Formula & Space group & Theory & Cell volume per atom [Å³/atom] & lab value \\
\hline
C$_{13}$H$_{11}$CdCl$_2$NO$_5$ & #4 & r²SCAN+rVV10 & 11 & - \\
Cr5Se8 & C2/m & r²SCAN & 23 & - \\
SrPtSbO$_6$ & #149 & r²SCAN & 14 & - \\
C$_2$H$_{14}$Mn$_2$N$_2$O$_{10}$P$_2$ & #1 & r²SCAN+U+rVV10 & 8 & volume = 8.48 Å³/atom (294 K, diffraction) \\
Cs2Hg3Se4 & Ibam & r²SCAN+rVV10 & 32 & - \\
Ca-Ag compound CaAg & #62 & r²SCAN & 27 & CaAg (Cmcm): volume = 27.05 Å³/atom (diffraction) \\
rubidium lead vanadium oxide (RbPbVO$_5$) & #15 & r²SCAN & 16 & - \\
scandium manganese zinc carbide (Sc$_4$Mn$_2$Zn$_3$C$_3$) & #15 & r²SCAN & 15 & - \\